DFT results

According to SevenNet-0 (machine-learned potential), Nb$_{2}$Cu$_{3}$ [Immm] has an average volume per atom of 14.6 Å³/atom.

According to HSE06, strontium stannate (SrSnO$_{3}$) [Cmcm] has an average volume per atom of 13.2 Å³/atom. In the lab, SrSnO3 (Pnma) shows a volume of 13.13 Å³/atom (diffraction).

At the HISS level, InBiO$_{4}$ [Cmmm] (-0.75% biaxial strain in the (001) plane) shows an average volume per atom of 12.8 Å³/atom.

According to rVV10, Hg$_{2}$AsI$_{2}$ [P$\bar{1}$] (at 4 GPa) has an average volume per atom of 30.0 Å³/atom.

At the GGA-PBEsol level, InAlSb2 [P-4m2] (-1% biaxial strain in the (001) plane) shows an average volume per atom of 31.3 Å³/atom.

At the GGA-PBEsol level, Na$_{2}$CdSiS$_{3}$Te [Cm] shows an average volume per atom of 24.7 Å³/atom.

According to r2SCAN+SOC, AgAlTe2 [Pmn21] has an average volume per atom of 31.1 Å³/atom. When AgAlTe2 (I-42d) is measured, the volume is 29.31 Å³/atom (diffraction).

According to CHGNet 0.3.0 (machine-learned potential), titanium(IV) sulfide (TiS$_{2}$) [P2$_{1}$/c] has an average volume per atom of 17.8 Å³/atom. When TiS2 (C2/m) is measured, the volume is 39.12 Å³/atom (diffraction).